Computed values

Formula & Symmetry & Case & lab value & Theory & Remark & Result \\
\hline
Mg4Zn4Se3S5 & P1 & - & - & DFT-r2SCAN & - & relative permittivity εr (electronic contribution, averaged over directions) 4.738; long-wavelength index of refraction (isotropic average) 2.177 \\
Mg2GaBiO6 & R3 & -3% biaxial strain parallel to (10-10) & - & r2SCAN+D4 & - & relative permittivity εr (electronic contribution, averaged over directions) 4.492; long-wavelength index of refraction (isotropic average) 2.119 \\
InGaZnO4 & R3m & - & InGaZnO4 (phase not stated): electronic permittivity 3.6 & r2SCAN+D3(BJ) & - & relative permittivity εr (electronic contribution, averaged over directions) 4.080; long-wavelength index of refraction (isotropic average) 2.020 \\
BaYCuSe3 & Cmcm & -3% biaxial strain in the (001) plane & - & DFT-PBEsol & doubtful & relative permittivity εr (electronic contribution, averaged over directions) 8.268; long-wavelength index of refraction (isotropic average) 2.875 \\
AuAlS2 & R-3m & - & - & DFT-r2SCAN & - & relative permittivity εr (electronic contribution, averaged over directions) 7.031; long-wavelength index of refraction (isotropic average) 2.652; extraordinary minus ordinary refractive index 0.365 \\
Na2BaSrSb2 & P-4m2 & - & - & N12 & doubtful & relative permittivity εr (electronic contribution, averaged over directions) 7.321; long-wavelength index of refraction (isotropic average) 2.706 \\
Mg4STe3 & Pmm2 & - & - & DFT-PBEsol & - & relative permittivity εr (electronic contribution, averaged over directions) 5.401; long-wavelength index of refraction (isotropic average) 2.324 \\
Al4SiGe3P4 & Cm & -2% biaxial strain parallel to (001) & - & DFT-PBEsol & doubtful & relative permittivity εr (electronic contribution, averaged over directions) 11.05; long-wavelength index of refraction (isotropic average) 3.324 \\
Rb4SnPbAs4 & I222 & - & - & DFT-PBEsol & doubtful & relative permittivity εr (electronic contribution, averaged over directions) 7.607; long-wavelength index of refraction (isotropic average) 2.758 \\
SrTiO3 & R-3 & - & SrTiO3 (cubic perovskite, Pm-3m): electronic permittivity 5.1 (single crystal, ellipsometry); SrTiO3 (cubic, Pm-3m): refractive index 2.41 (298 K); SrTiO3 (phase not stated): size of the birefringence 0.001 (single crystal, 99% 18O-substituted, ferroelectric, approximate low-temperature maximum, zero field, rotating analyzer) & DFT-r2SCAN & - & relative permittivity εr (electronic contribution, averaged over directions) 4.293; long-wavelength index of refraction (isotropic average) 2.072; extraordinary minus ordinary refractive index -0.201 \\
Na2LiAg3C6 & R32 & - & - & DFT-r2SCAN & - & relative permittivity εr (electronic contribution, averaged over directions) 3.577; long-wavelength index of refraction (isotropic average) 1.891; extraordinary minus ordinary refractive index 0.467 \\
K2PdS3 & C2/m & - & - & DFT-PBEsol & doubtful & relative permittivity εr (electronic contribution, averaged over directions) 9.410; long-wavelength index of refraction (isotropic average) 3.068 \\
GeC & P42/mnm & - & - & BLYP & - & relative permittivity εr (electronic contribution, averaged over directions) 8.059; long-wavelength index of refraction (isotropic average) 2.839; extraordinary minus ordinary refractive index -0.085 \\
Ba4Sb3AsO14 & C2/m & - & - & DFT-r2SCAN & - & relative permittivity εr (electronic contribution, averaged over directions) 4.094; long-wavelength index of refraction (isotropic average) 2.023 \\
B5N2P2As & Imm2 & - & - & EV93 & doubtful & relative permittivity εr (electronic contribution, averaged over directions) 8.463; long-wavelength index of refraction (isotropic average) 2.909 \\
HfZrSn2O8 & Immm & - & - & EV93 & - & relative permittivity εr (electronic contribution, averaged over directions) 4.333; long-wavelength index of refraction (isotropic average) 2.082 \\